First-principles data

r2SCAN+SOC predicts that Nb₄Al (C2/m, #12) has a volume of 17.6 Å³ per atom.

r2SCAN meta-GGA predicts that ordered Cd₀.₂Zn₀.₈Se₀.₈Te₀.₂ (R3m, #160) (at 2 GPa) has a volume of 24.2 Å³ per atom.

LAK gives ordered Mg₀.₂₅Cd₀.₇₅Se₀.₂₅Te₀.₇₅ (P3m1, #156) a volume of 35.0 Å³ per atom.

SevenNet-l3i5+D3(BJ) (machine-learned potential) predicts that cesium iodate (CsIO₃) (R3m, #160) has a volume of 20.8 Å³ per atom. Experimentally, CsIO3 (R3m) has a volume of 20.37 Å³/atom (296 K, diffraction).

DFT-LDA predicts that rock-salt gallium phosphide (Fm3̄m, #225) has a volume of 16.3 Å³ per atom. Experimentally, GaP (F-43m) has a volume of 20.24 Å³/atom (diffraction).

r2SCAN-L predicts that AuPdCa₂P₂ (Amm2, #38) has a volume of 20.4 Å³ per atom.

HSE06 hybrid DFT predicts that In3AlP4 (Pmm2) has a volume of 24.3 Å³ per atom.

optB88-vdW gives SnHf₃ (P6₃/mmc, #194) a volume of 21.5 Å³ per atom.

PET-OMat-S (machine-learned potential) predicts that InNi₃Al₂ (R3̄m, #166) has a volume of 14.4 Å³ per atom.

PET-OMAD-S+D3(BJ) (machine-learned potential) predicts that NaSbTe₂ (R3̄m, #166) has a volume of 29.0 Å³ per atom.

GGA-PBEsol gives AlTl₂AgF₆ (Fm3̄m, #225) a volume of 15.1 Å³ per atom.

HSE06 hybrid DFT gives Cd₃BeTe₂Se₂ (Cmm2, #35) a volume of 28.5 Å³ per atom.